First-principles data

At the GW (G₀W₀@PBE) level, perovskite potassium zinc fluoride [Pm-3m] shows a calculated smallest direct gap of 8.873 eV. When CdS (F-43m) is measured, the volume is 24.81 Å³/atom (diffraction). According to PBE, zinc blende cadmium sulfide [F-43m] has a volume of 25.9 Å³/atom. At the PBEsol level, CaZn3O4 [P-43m] shows a lowest optical phonon at the zone centre (negative if imaginary) of 130.8 cm⁻¹. Experiment gives AuZn (Pm-3m) a C44 of 54.52 GPa (single crystal, ultrasonic pulse echo). According to PBEsol, B2 AuZn [Pm-3m] has an elastic constant C44 of 57.89 GPa and a Poisson's ratio (Hill average) of 0.425. According to PBEsol, MoSb [P-6m2] has an energy of formation of 0.21 eV/atom. According to PBEsol, NbRuAl2 [I-4m2] has an elastic Debye temperature of 386.2 K. At the PET-OMat-S (machine-learned potential) level, MgZn2S3 [I-4m2] shows a mean lattice thermal conductivity at 300 K of 14.31 W/(m K), a lattice thermal conductivity across the c axis at 300 K of 15.67 W/(m K) and a mean lattice thermal conductivity at 300 K with a single isotope of each element of 14.81 W/(m K). According to r2SCAN, Pd2In3 [P-3m1] has a volume of 20.0 Å³/atom. When BP (F-43m) is measured, the band gap is 2.0 eV (zinc blende). According to LDA, zinc-blende BP [F-43m] has a calculated band gap of 1.21 eV. At the PBE level, zinc blende SnGe shows a density of states within about 0.2 eV of the Fermi level of 0.056 states/eV per atom. At the PBEsol level, Ni3CdP [Pm-3m] shows an energy of formation of -0.09 eV/atom. When TaN (P-62m) at ambient pressure is measured, the volume is 11.34 Å³/atom (diffraction). At the SevenNet-l3i5 (machine-learned potential) level, TaN [P-62m] (at 6 GPa) shows a volume of 11.3 Å³/atom. In the lab, CdSe (F-43m) shows an electron mass of 0.119 m_e (film, doped, 10.5 nm, 4.2 K, cyclotron resonance). According to PBEsol, cubic cadmium selenide [F-43m] has a mean electron mass of 0.05 m_e. Experimentally, AlAs (F-43m) has a volume of 22.67 Å³/atom (diffraction). According to GFN1-xTB (tight binding), zinc blende aluminum arsenide has a volume of 21.7 Å³/atom. At the PET-OMat-S (machine-learned potential) level, half-Heusler TiPdGe shows a shear modulus (Hill average) of 55.38 GPa, a Young's modulus (Hill average) of 146.2 GPa, an elastic constant C11 of 181.4 GPa, an elastic constant C12 of 111.8 GPa, an elastic constant C44 of 75.59 GPa and a Poisson's ratio (Hill average) of 0.320. Experiment gives Ta2C (P-3m1) a = 3.104, c = 4.939 Å (anti-CdI2 type, neutron powder diffraction) and a density of 15.1 g/cm³ (298 K). At the PBEsol level, α-tantalum hemicarbide shows a lattice constant a of 3.095 Å, a lattice constant c of 4.921 Å, a density of 15.21 g/cm³, a mean distance to the nearest neighbour of 2.178 Å, a shortest distance from Ta to its first shell of neighbours of 2.178 Å and a longest distance from Ta to its first shell of neighbours of 2.178 Å. At the LDA level, calcite calcium carbonate (-1.5% strain applied along the [0001] axis) shows a mean electron mass of 1.63 m_e. According to r2SCAN, Ca2MoWO8 [I-4] (remark: doubtful: it includes the strain energy of another functional's geometry) has an energy of formation of -2.83 eV/atom. In the lab, unstrained B (β-rhombohedral, R-3m) shows a hole mass of 1.8 m_e. At the optB86b-vdW level, alpha-boron (-3% (0001) biaxial strain) shows a hole mass (harmonic mean over directions) of 0.257 m_e, an energy relative to the unstrained cell of 24.93 meV/atom and a mean in-plane stress, positive in tension of -19.38 GPa. When ZnO (P63mc) at ambient pressure is measured, the Young's modulus is 120 GPa (303 K). When ZnO (wurtzite, P63mc) at ambient pressure is measured, the shear modulus is 46 GPa (single crystal, average computed from measured stiffnesses) and the Poisson's ratio is 0.356 (single crystal, average computed from measured stiffnesses). At the PET-OMAD-S (machine-learned potential) level, B3 zinc oxide (under an applied pressure of 6 GPa) shows a shear modulus (Hill average) of 33.07 GPa, a Young's modulus (Hill average) of 93.13 GPa, an elastic constant C11 of 190.2 GPa, an elastic constant C12 of 158.2 GPa, an elastic constant C44 of 53.57 GPa and a Poisson's ratio (Hill average) of 0.408. According to PBE, PdNiSi4 [P4/mmm] (remark: without LO-TO splitting) has a top optical phonon of 345 cm-1. According to PBEsol, alpha-titanium [P63/mmc] (+3% (0001) biaxial strain, out-of-plane dimension fixed) has a mean distance to the nearest neighbour of 2.871 Å, a shortest distance from Ti to its first shell of neighbours of 2.871 Å and a longest distance from Ti to its first shell of neighbours of 2.988 Å. Measurements on La2O3 (Ia-3) at ambient pressure find a volume of 18.62 Å³/atom (diffraction). According to PBEsol+D3(BJ), hexagonal lanthanum oxide (under an applied pressure of 10 GPa) has a volume of 14.5 Å³/atom. According to PET-OMat-S (machine-learned potential), Li8SeS3 [Pm-3m] has a volume of 16.0 Å³/atom. At the PBEsol level, CsK2Sb [Fm-3m] shows a volume of 39.1 Å³/atom. At the LAK level, ceria (CeO2) (-2% strain applied along the [111] axis) shows an energy relative to the unstrained cell of 2.478 meV/atom and a uniaxial stress, positive in tension of -2.725 GPa. In experiments on Mg2Sn (Fm-3m), the highest zone-centre phonon is 221 cm⁻¹ (antifluorite, ceramic, 300 K, Raman spectroscopy). According to PET-OMAD-S (machine-learned potential), antifluorite Mg2Sn [Fm-3m] (remark: without LO-TO splitting) has a top optical phonon of 210 cm-1. According to PBEsol, Ti2CGe MAX phase has an energy of formation of -0.91 eV/atom. At the PBE+D3(BJ) level, zinc blende gallium phosphide (-3% (111) biaxial strain) shows an energy relative to the unstrained cell of 23.97 meV/atom and a mean in-plane stress, positive in tension of -6.556 GPa. When Nb2GaC (P63/mmc) is measured, the density is 7.73 g/cm³ and a = 3.13 Å (H phase (Cr2AlC type)). At the PBEsol level, MAX-phase niobium gallium carbide shows a density of 7.836 g/cm³, a mean distance to the nearest neighbour of 2.329 Å, a lattice constant a of 3.118 Å, a lattice constant c of 13.47 Å and a mean distance from the Ga site to its 12 nearest neighbours of 2.963 Å. At the PBEsol level, MgZnO2 [R3m] (+0.75% biaxial strain in the (0001) plane) (remark: without LO-TO splitting) shows a top optical phonon of 537 cm-1. In experiments on Sc (P63/mmc), the bulk modulus is 56.7 GPa (298 K). At the PBE level, alpha-scandium shows a bulk modulus of 55 GPa.